PBE run on SnF2 (P42/mnm) finished: formation energy per atom = -2.17 eV per atom [lab value: SnF2 (C2/c): formation enthalpy -672.1 kJ/mol, or -2.322 eV per atom (at 298 K, by solution calorimetry)]
PBEsol run on KSr2AsI2 (P-6m2) finished: K_0 = 24 GPa
PBEsol run on CdZnSSe (Pmc21), -1.2% [010] uniaxial strain finished: first-shell Cd bond distance (max.) = 2.607 Å, mean strain normal to the load axis = 0.409 %
revTPSS run on NaPd2O3 (R-3m) (remark: doubtful: it includes the strain energy of another functional's geometry) finished: formation energy per atom = -0.72 eV per atom
PET-OMat-S+D3(BJ) (machine-learned potential) run on ZrTiCo2As2 (P-4m2) finished: K_0 = 161 GPa
r2SCAN+D3(BJ) run on Ga3ScO6 (R-3), R-3 ordering, 50% unlike pairs finished: formation energy per atom = -2.53 eV per atom
LDA run on NbRe2 (I4/mmm) (remark: doubtful) finished: Fermi-surface average of v_F = 5.947 10⁵ m/s
PBE run on Ga3Al3Sb3Bi2As (Cm) finished: unit cell dimension a = 7.599 Å, b-axis length = 13.18 Å, unit cell dimension c = 7.601 Å, mass density = 5.313 g cm⁻³, mean distance to the closest neighbouring atom = 2.625 Å, ∠(a, c) of the conventional cell = 109.4 °
PBE run on CoAl (P-3m1) finished: DOS within ~0.4 eV of E_F = 0.816 states/eV per atom, largest atomic spin magnetic moment = 1.199 μ_B
PBE+D3(BJ) run on InTe (P63/mmc), +1.6% [11-20] uniaxial strain, lateral dimensions fixed (remark: without LO-TO splitting) finished: maximum zone-center phonon frequency (no LO-TO splitting) = 200 cm-1
PBEsol run on Zr2VTiSe8, sheet finished: workfunction = 5.37 eV
r2SCAN+rVV10 run on SnSSe, sheet, in-plane ε_xx = ε_yy = -0.8% (remark: doubtful: the differences between the cells may be largely numerical noise or rounding) finished: average electron effective mass = 0.33 mₑ
r2SCAN run on rutile GeO2 (P42/mnm) finished: V/N = 9.4 Å³ per atom [lab value: volume 9.26 Å³/atom (diffraction)]
WC run on AgPbF6 (P-1), on the lattice of AgSnF6 (remark: doubtful: it relaxed to a cell whose proportions differ from the given one's by over 8%) finished: DOS within ~0.2 eV of E_F = 0.681 states/eV per atom
LDA run on ZrCoP (F-43m) finished: formation energy per atom = -1.12 eV per atom
rSCAN run on TaNbC2 (C2/m) finished: DOS within ~0.2 eV of E_F = 0.342 states/eV per atom
PBEsol run on SnGe9 (Imm2), +0.8% [001] uniaxial strain finished: unit cell dimension a = 4.062 Å, b-axis length = 20.33 Å, unit cell dimension c = 5.808 Å, mass density = 5.350 g cm⁻³, mean distance to the closest neighbouring atom = 2.474 Å, shortest center-to-vertex distance in the Ge coordination polyhedron = 2.458 Å
rev-vdW-DF2 run on HfZr2WC4 (Cm), +1% [001] uniaxial strain finished: DOS within ~0.2 eV of E_F = 0.299 states/eV per atom
PBE run on Li4Au3Cu3Ge2 (Cm), biaxially strained by +3.6% in the (010) plane, cell otherwise fixed finished: DOS within ~0.4 eV of E_F = 0.318 states/eV per atom, mean in-plane stress σ_∥ (positive = tensile) = 4.620 GPa
rSCAN run on SiPt (I-4m2) finished: calculated bandgap = 0.00 eV [lab value: SiPt (B31, Pnma): band gap 0 eV (a metal, no gap)]
PBE run on TiNbC (P3m1) finished: V/N = 13.6 Å³ per atom
PBEsol run on BaH2 (Pnma) finished: lowest ω_opt(Γ) (< 0 if imaginary) = 62.37 cm-1, average electronic part of the relative permittivity = 4.598, n_avg (long-wavelength limit, mean over directions) = 2.144
rSCAN run on YGaAl2O6 (R32) finished: calculated smallest direct gap = 3.335 eV
MACE-MPA-0 (machine-learned potential) run on Rb2ZrWCl6 (P-3m1) (remark: doubtful: it relaxed to a cell whose proportions differ from the given one's by over 8%) finished: shear modulus (VRH average) = 10.62 GPa, VRH-averaged elastic modulus E = 28.20 GPa, C11 = 42.37 GPa, C12 = 18.88 GPa, C13 = 17.11 GPa, C33 = 56.58 GPa